[DFT (PBE)] HfTiSi in F-43m: lowest optical phonon at the zone centre (negative if imaginary) = -39.51 cm⁻¹
[r2SCAN meta-GGA] PbCaHf2O6 in I-42m (remark: doubtful): electron effective mass = 0.45 m_e
[MACE-MPA-0 (machine-learned potential)] PdTi3Ge2Si2 in Pm: formation energy = -0.4 eV/atom
[DFT (PBE)] rock-salt HfN in Fm-3m: volume = 12 Å³/atom [expt.: volume = 11.53 Å³/atom (diffraction)]